NiIr2Te4 (space group Fd-3m) / DFT (r2SCAN) / mean atoms-in-molecules (AIM) basin volume for Ir: 19.8 Å^3 / mean atoms-in-molecules (AIM) basin volume for Ni: 16.8 Å^3 / mean atoms-in-molecules (AIM) basin volume for Te: 26.2 Å^3
Ga2GeCl8 (space group C2/m) / r²SCAN+rVV10 / nearest-neighbour bond length d(Ga–Cl): 2.13 Å / nearest-neighbour bond length d(Ge–Cl): 2.68 Å
pyrite-type platinic oxide / hybrid DFT (HSE06) / calculated E_g^dir: 1.59 eV / calculated fundamental gap including spin–orbit effects: 1.05 eV / calculated direct band gap with SOC: 1.58 eV; vs experimental value: PtO2 (P-3m1): band gap = 1.3 eV (film, optical)
Rh3Pt7 (space group C2/m) / DFT (r2SCAN) (remark: metallic, and in good metals electrons carry most of the heat) / Pugh ratio (K/G): 2.57 / v_l: 4.45 km s⁻¹ / shear-wave speed c_s: 2.25 km s⁻¹ / Debye velocity: 2.53 km s⁻¹ / Debye temperature: 305 K / minimum lattice thermal conductivity κ_min: 0.82 W/mK
Zr3GeO8 (space group I-42m) / DFT (r2SCAN) / ΔE(VB1–VB2): 0.00 eV
Rb4Pm3TmS8 (space group R-3m) / r²SCAN+rVV10 / ΔE(VB1–VB2): 0.00 eV
MnGa2 (space group P4/mmm) / DFT (r2SCAN) / PDOS(E_F) of manganese 3d orbitals per eV per atom of Mn: 0.98 / PDOS(E_F) of gallium 4s orbitals per eV per atom of Ga: 0.012 / PDOS(E_F) of gallium 4p orbitals per eV per atom of Ga: 0.22
Rb4LaNp3Se8 (space group R-3m) / r²SCAN+rVV10 / cell volume per atom: 32.5 Å3/atom